Calculated properties

compound	space group	theory	cell volume per atom [Å^3/atom]	measured
IrLu3La6	P63/mmc, #194	DFT-r2SCAN	33	-
YCrFeGe2	I-4m2	DFT-r2SCAN	17	-
MgZnTi2O6	P-1	DFT-r2SCAN	10	-
MgO2H2	Pna21, #33	r2SCAN+rVV10	7	MgO2H2 (P-3m1): volume = 8.20 Å³/atom (diffraction)